When niobium dioxide (space group I41/amd) (-1.5% isotropic strain within the (110) plane) is calculated with DFT (r2SCAN), the mean atomic volume is 11.6 A^3/atom. Experimentally, unstrained NbO2 (I41/a) has a volume of 11.71 Å³/atom (diffraction). When BC2As (space group Pmm2) is calculated with DFT-LDA, the mean atomic volume is 9.0 A^3/atom. We ran PET-OMAD-S (machine-learned potential) on zircon-type lutetium phosphate (space group I41/amd) and found that its lowest optical phonon frequency at Γ (imaginary shown as negative) is 95.27 cm^-1. We ran PET-OMat-S (machine-learned potential) on ZrNbCN (space group P3m1) and found that its single-crystal elastic constant C44 is 90.46 GPa, its Hill-averaged Poisson ratio is 0.278, its polycrystalline longitudinal elastic wave velocity v_l is 7.486 km s⁻¹, its S-wave velocity of the polycrystalline material is 4.151 km s⁻¹ and its Debye temperature from elastic constants is 604.6 K. We ran SevenNet-l3i5 (machine-learned potential) on Hf3Ru2N5 (space group Immm) and found that its mean atomic volume is 11.3 A^3/atom. When CoNiSi4 (space group P4/mmm) (at a pressure of 1.5 GPa) is calculated with CHGNet 0.3.0 (machine-learned potential) (remark: without LO-TO splitting), the top zone-centre optical mode is 290 cm^-1. We ran RPBE on Ag2NiSn (space group Pmm2) and found that its near-Fermi-level density of states (DOS, window half-width ≈ 0.2 eV) is 0.568 states/eV per atom. We ran hybrid DFT (HSE06) on 1T-HfS2 (space group P-3m1) and found that its theoretical E_g^dir is 2.768 eV. When Cd4S3Se (space group Amm2) is calculated with Stillinger-Weber (force field), the mean atomic volume is 25.5 A^3/atom. We ran DFT (r2SCAN) on NbMoPt6 (space group P-6m2) (+1% [0001] uniaxial strain) and found that its lattice parameter along the a axis is 5.532 Å, its lattice constant c is 4.695 Å, its mass per unit volume is 18.14 g cm⁻³, its mean NN distance is 2.726 Å, its shortest bond length from Pt to its first coordination sphere is 2.694 Å and its longest Pt bond length in the first coordination shell is 2.856 Å. We ran GFN1-xTB (tight binding) on Ti2CN (space group Pmmn) (+0.8% [010] uniaxial strain) and found that its mean atomic volume is 9.6 A^3/atom. We ran MACE-MPA-0+D3(BJ) (machine-learned potential) on Mg2SSe (space group P-4m2) (+1% biaxial strain in the (001) plane) and found that its energy difference ΔE with respect to the unstrained lattice is 0.706 meV per atom and its average in-plane stress (σ_xx + σ_yy)/2 (tensile > 0) is 0.456 GPa. When HfO2 (space group P42/nmc) (-2% uniaxial strain along [001]) is calculated with PET-OMat-S (machine-learned potential), the mean atomic volume is 11.1 A^3/atom. When unstrained HfO2 (P21/c) is measured, the volume is 11.53 Å³/atom (diffraction). We ran PBE+D3(BJ) on W2SSe3 (space group Pmn21) (-2.25% biaxial strain in the (001) plane) (remark: doubtful) and found that its relative permittivity ε_r (electronic contribution, averaged over directions) is 12.78 and its orientationally averaged refractive index in the long-wavelength limit is 3.574. When LiMg2Pt (space group Fm-3m) (-1% isotropic strain within the (001) plane) is calculated with DFT (PBEsol) (remark: without LO-TO splitting), the top zone-centre optical mode is 375 cm^-1. When hexagonal titanium diboride (-1% isotropic strain within the (11-20) plane) is calculated with DFT (r2SCAN), the mean atomic volume is 8.4 A^3/atom. When unstrained TiB2 (P6/mmm) is measured, the volume is 8.55 Å³/atom (diffraction).